[r2SCAN+rVV10] Li3PS4 [P-43m]: volume per atom = 26.0 Å^3/atom
[r2SCAN0] beta2-Na₂ThF₆: net spin moment = 0.00 μB per atom
[r2SCAN+D4] Ga2Se2S [Imm2]: E_form = -0.73 eV per atom
[r²SCAN] SrAs₂O₆ [P3̄1m]: bulk modulus B0 = 125 GPa
[r²SCAN] ZrC [P63/mmc]: volume per atom = 13.5 Å^3/atom; vs measured: ZrC (Fm-3m): volume 12.98 Å³/atom (298 K, diffraction)
[r2SCAN+rVV10] Th₂SbN₂ [I4/mmm]: net spin moment = 0.00 μB per atom
[r²SCAN] TlMg(CO₃)₂ [R3̄]: E_form = -1.66 eV per atom
[r²SCAN] KMnBr4 [P-1]: energy separation between spin-up and spin-down conduction band minima = 1.46 eV
[r2SCAN+D3] LuBi₂Se₄Cl [C2/m]: volume per atom = 27.5 Å^3/atom
[HSE06] LiAuCl₂ [P6₃/mmc]: calculated energy gap = 3.98 eV
[HSE06] LiLuO₂ [Fd3̄m]: net spin moment = 0.00 μB per atom
[PBE] Co₇Ni [P6̄m2]: volume per atom = 10.8 Å^3/atom
[r²SCAN] BeNiF₅ [P4/n]: crystallographic density Dx = 3.84 g/cm^3, signed distance to the hull of all other phases (positive above) = 73 meV/atom, cohesive energy Ec = 4.38 eV per atom
[r²SCAN] Sc₃Ni₂In₄ [P6̄]: elastic shear modulus = 56 GPa, Young's modulus = 141 GPa
[r²SCAN] AgCo₃CrSe₅ [Cm]: crystallographic density Dx = 5.89 g/cm^3, cohesive energy Ec = 3.70 eV per atom
[r2SCAN+rVV10] FeH(OH)F₂·H₂O [Cm]: E_form = -1.46 eV per atom
[HSE06] NaMn₂SbTe [I4₁md]: calculated smallest direct gap = 1.94 eV, crystallographic density Dx = 4.41 g/cm^3
[RPBE] LiCaRhCl₆ [P3̄1c], compare: mixture: GGA-RPBE energy gap = 1.62 eV
[r2SCAN+U] Co₂FeCl₇ [P1]: net spin moment = 0.00 μB per atom
[PBEsol] ZrFeH₃ [Cmcm]: calculated energy gap = 0.00 eV
[r2SCAN+rVV10] Rb₆OI₂ [Fm3̄m]: net spin moment = 0.00 μB per atom
[r2SCANh] CoCrN2 [I-42d]: volume per atom = 10.6 Å^3/atom
[r²SCAN] BaNiF4 [Cmc21]: largest atomic magnetic moment = 1.68 μB, saturation magnetisation μ_0M_s = 0.00 T, energy of the lowest non-ferromagnetic order relative to the ferromagnetic state = -49 meV per magnetic atom; vs measured: ordered moment 1.96 μB (for Ni, 4.2 K, powder neutron diffraction)
[r2SCAN+rVV10] NaTlIn₂Se₄ [P6̄m2]: calculated energy gap = 0.85 eV
[r²SCAN] CeIr₃Si₂ [Imma]: crystallographic density Dx = 13.09 g/cm^3, electronic density of states at the Fermi level N(EF) = 0.54 per eV per atom
[r2SCAN+U] Sr₂Co₂O₅ [Pmc2₁]: volume per atom = 13.3 Å^3/atom; vs measured: Sr2Co2O5 (Ima2): volume 13.36 Å³/atom (diffraction)
[HSE06] HgIn2Se4 [I-4]: calculated energy gap = 1.45 eV; vs measured: band gap 1.58 eV (experimental column of Table 2)
[r²SCAN] Ni₄ZnP₃ [Pm]: bulk modulus B0 = 153 GPa
[r²SCAN] Cu₂SiTe₃ [C2]: E_form = -0.10 eV per atom
[HSE06] rutile ferrous fluoride: calculated smallest direct gap = 3.81 eV, crystallographic density Dx = 4.22 g/cm^3; vs measured: density 4.28 g/cm³ (rutile)
[r²SCAN] Mn₄VS₈ [F4̄3m]: largest atomic magnetic moment = 3.63 μB, saturation magnetisation μ_0M_s = 0.80 T, spin polarization ratio at the Fermi energy (absolute value) = 100 %, energy of the lowest non-ferromagnetic order relative to the ferromagnetic state = 56 meV per magnetic atom
[r2SCAN+U] AgCrO₂(SO₄) [P2₁/m]: crystallographic density Dx = 3.96 g/cm^3, signed distance to the hull of all other phases (positive above) = 89 meV/atom